DFT results

Task: estimate the r²SCAN result for SbVSe4 (space group No. 187) (uniaxially strained by +1% along [11-20]).
Answer: density of states within about 0.2 eV of the Fermi level 0.335 states/eV per atom, spin polarisation near the Fermi level 22.68 % and largest spin moment on one atom 1.250 μB

Q: What does MACE-MPA-0 (machine-learned potential) give for ScTiIr6B (space group F-43m)?
A: The formation energy is -0.72 eV per atom.

Q: What does PBEsol give for SnZr3Ba4O12 (space group No. 123) (-2% (001) biaxial strain)?
A: The volume is 14.0 Å³ per atom.

Q: What does PBEsol give for ordered SrZr0.5Hf0.5O3 (space group No. 8)?
A: The density is 6.432 g/cm³, the mean distance to the nearest neighbour is 2.166 Å, the lattice constant a is 5.836 Å, the lattice constant b is 5.811 Å, the lattice constant c is 8.236 Å and the β of the conventional cell is 90.33 °.

Task: estimate the PBE+U result for Gd5Ni6In11 (space group Cmmm).
Answer: volume 21.1 Å³ per atom

Task: estimate the r²SCAN result for a two-dimensional structure of Ga2Se2Te (cell parameters taken from Sb2Se2Te) (remark: doubtful).
Answer: work function 6.19 eV

Q: What does r²SCAN give for α-Sn (space group Fd-3m)?
A: The volume is 35.4 Å³ per atom.
Experiment gives it a volume of 34.19 Å³/atom (diffraction).

Q: What does vdW-DF-cx give for ZnFeSSe (space group No. 8) (+1.6% (001) biaxial strain)?
A: The net magnetic moment is 0.00 μB per atom.

Task: estimate the HSE06 result for SnMgO3 (space group No. 140).
Answer: calculated smallest direct gap 3.466 eV

Q: What does PBE give for AlCoLa2O6 (space group No. 123) (+1% (100) biaxial strain) (remark: doubtful: the k-mesh, or the interpolation on it, may be too coarse)?
A: The net magnetic moment is 0.02 μB per atom.

Task: estimate the HSE06 result for a two-dimensional structure of SnHfSe4 (remark: doubtful: the gap is so narrow that the bands may be crossed or inverted).
Answer: calculated smallest direct gap 1.030 eV

Task: estimate the HSE06 result for α-Bi2SeO5 (-1.5% (100) biaxial strain).
Answer: calculated band gap 4.00 eV

Q: What does LDA give for orthorhombic SnCdO3 (remark: doubtful: it includes the strain energy of another functional's geometry)?
A: The energy relative to the Cm structure is -108.1 meV/atom.

Q: What does PBE give for A15 V3Ga (space group Pm-3n) (spins ferromagnetic)?
A: The density of states within about 0.2 eV of the Fermi level is 1.800 states/eV per atom, the spin polarisation near the Fermi level is -5.34 % and the largest spin moment on one atom is 0.204 μB.

Q: What does r²SCAN give for ScGa2AlN4 (space group P-42m)?
A: The bulk modulus is 183 GPa.

Task: estimate the SCAN result for FeSi-type RuSi (space group P213).
Answer: volume 12.8 Å³ per atom